Calculations on Al2WO6 (Pbcn) with r²SCAN yield a net magnetic moment μ of 0.00 Bohr magnetons per atom.
Calculations on CdAu4Ge2S7 (Cc) with r²SCAN yield a formation energy per atom of -0.24 eV/atom.
Calculations on Fe3B2 (Cmmm) with r²SCAN yield a highest magnetic moment on any atom of 2.86 μ_B, a μ_0M_s of 1.86 T, a spin polarization ratio at the Fermi energy (absolute value) of 10 % and an energy advantage of parallel spin alignment over the best alternative arrangement of 28 meV per magnetic atom.
With HSE06, we obtain for pentasulfur hexanitride (C2/c) a calculated band-gap energy of 3.15 eV.
Calculations on a (10-12) slab of C14 Ru2Y with r2SCAN+rVV10 yield an E_surf of 2.24 J/m².
With r²SCAN, we obtain for a (100) slab of Bi2Ca2O5 (P21/m) an E_surf of 0.16 J/m².
Calculations on Ca11Al14O32 (C2) with r²SCAN yield a ρ_calc of 2.56 g/cc, an energy above the lowest-energy combination of other phases of 14 meV/atom and a crystal binding energy relative to isolated atoms of 6.18 eV/atom.
Measurements on HgCsSbSe3 (Cmcm) find a band gap of 1.6 eV (powder, diffuse reflectance). With HSE06, we obtain for HgCsSbSe3 (Cmc21) a calculated minimum direct band gap of 1.85 eV and a calculated band gap with SOC of 1.47 eV.
With r2SCAN+rVV10, against HSE06's band edges, we obtain for Cu on Hg's site in cinnabar (HgS) (P3221) a donor CTL below the CB minimum of 2.05 eV, an acceptor charge transition level referenced to the VBM of 1.09 eV and an ionization energy of the deepest defect level, measured from the nearer band edge of 1.09 eV.
Calculations on WPrBaKO6 (F-43m) with r²SCAN yield a cell volume per atom of 15.7 Å3/atom.
With r²SCAN, we obtain for Zr3ScN4 (Cmmm) a modulus of elasticity in shear of 168 GPa and a tensile modulus of 412 GPa.
With r²SCAN, we obtain for Al in an interstitial position in PdMgEu (Pnma) a ΔM_tot of the cell on adding one Al atom of 0.81 μ_B.